InGa3Al3As7 (R3m); PBEsol (remark: without LO-TO splitting); maximum zone-center phonon frequency (no LO-TO splitting) 374 cm⁻¹
ordered Zn0.5Hg0.5TiO3 (R3); PET-OMAD-S (machine-learned potential); volume 11.1 Å^3/atom
Ti2Pt2GeSi (P-4m2); PET-OMAD-S (machine-learned potential); bulk modulus B_0 164 GPa
Nb4GaC2P (P-6m2); SCAN; DOS within ~0.2 eV of E_F 0.363 states/eV per atom
CSi9 (I-4); PBEsol; volume 17.6 Å^3/atom
Fe2C (diiron carbide) (I4/mcm), cell parameters taken from Fe2B; PBEsol+DMFT; calculated bandgap 0.00 eV
Na2Li2CaP2 (R-3m); M05-2X; calculated bandgap 3.90 eV
CsCl-type LiHg (Pm-3m); PBEsol (remark: without LO-TO splitting); maximum zone-center phonon frequency (no LO-TO splitting) 275 cm⁻¹
ordered Cd0.25Hg0.25Zn0.5Te (Cm); TASK; calculated bandgap 1.30 eV
Cs2MoCl4Br2 (I4/mmm); PBEsol; magnetization M 0.22 Bohr magnetons per atom
ordered In0.2Sc0.2Al0.6N (R3m), cell parameters taken from InGaAl3N5; r²SCAN; total (electronic + ionic) dielectric constant 9.5
Ba2CuSi (R3m); HSE06; calculated bandgap 0.00 eV
Zr3Ti3Al2Si (P-62m); PBEsol; C33 133.2 GPa; C44 80.08 GPa; Poisson's ratio (Voigt–Reuss–Hill average) 0.310; isotropic aggregate V_P 6.184 km s⁻¹; shear sound speed (polycrystalline) 3.244 km s⁻¹; Debye temperature (elastic) 410.6 K
K2ZrTeO6 (Fm-3m); LDA+U; frequency of the lowest Γ-point optical mode (negative values denote imaginary frequencies) 120.3 cm⁻¹; mean electronic dielectric constant ε_∞ 4.273; long-wavelength index of refraction (isotropic average) 2.067; linear birefringence (e-ray index minus o-ray index) 0.000
ordered In0.8Al0.2N (R3m); r²SCANh; calculated min. direct gap 0.901 eV
Ba3OSe2 (P-3m1); HSE06; D_calc 5.310 g/cm^3; average nearest-neighbor distance ⟨d_NN⟩ 3.081 angstrom; a-axis length 4.393 angstrom; c lattice constant 10.96 angstrom; ⟨d_NN⟩ (Se site, 6-fold coordination) 3.239 angstrom
SiCO2Cl (C2/m); r²SCAN; frequency of the lowest Γ-point optical mode (negative values denote imaginary frequencies) 32.66 cm⁻¹; mean electronic dielectric constant ε_∞ 2.833; long-wavelength index of refraction (isotropic average) 1.683
ordered CdS0.75Te0.25 (Amm2); OFR2; formation energy from the elements -0.64 eV atom⁻¹
WNbO4 (Imm2); PBEsol; calculated bandgap 0.00 eV
In3AlP3As (Amm2), on the lattice of Ga3AlP3As; HSE06; average nearest-neighbor distance ⟨d_NN⟩ 2.339 angstrom; ⟨d_NN⟩ (In site, 4-fold coordination) 2.422 angstrom
Ge2N2O (Cmc2_1); PBEsol; formation energy from the elements -0.65 eV atom⁻¹
Mg3ZnO4 (Pmmm), -2.4% biaxial strain in the (001) plane; HSE06+BSE; refractive index at λ = 589 nm from the Bethe–Salpeter equation 1.900
Ta2N (ditantalum nitride) (P-31m); HSE06 (remark: without LO-TO splitting); maximum zone-center phonon frequency (no LO-TO splitting) 633 cm⁻¹
ordered Hf0.5Zr0.5TaGe (I4mm); MACE-MPA-0 (machine-learned potential); C44 82.90 GPa; Poisson's ratio (Voigt–Reuss–Hill average) 0.321
ZnGa2Se3S (Cm); PET-OMat-S+D3(BJ) (machine-learned potential); volume 22.8 Å^3/atom
PtPbBiO6 (P312), +1.2% biaxial strain in the (0001) plane; HSE06; frequency of the lowest Γ-point optical mode (negative values denote imaginary frequencies) 82.99 cm⁻¹
Sc2CdGa (Fm-3m); MS2; DOS within ~0.2 eV of E_F 0.732 states/eV per atom; average v_F 3.086 10⁵ m/s
Co2Fe3 (C2/m), biaxially strained by -2.4% in the (001) plane; HSE06; calculated bandgap 0.00 eV
TiGa (Pnma); HSE06; formation energy from the elements -0.47 eV atom⁻¹
3R-MoTe2 (R3m); HSE06; calculated bandgap 1.25 eV [expt.: MoTe2 (2H hexagonal, P63/mmc): band gap = 0.83 eV]
Sr3BAsO3 (P6_3/mmc); PBEsol (remark: doubtful); harmonic average of the effective mass of holes over crystal directions 1.043 m₀
KCaScF6 (P-6); HSE06; volume 12.4 Å^3/atom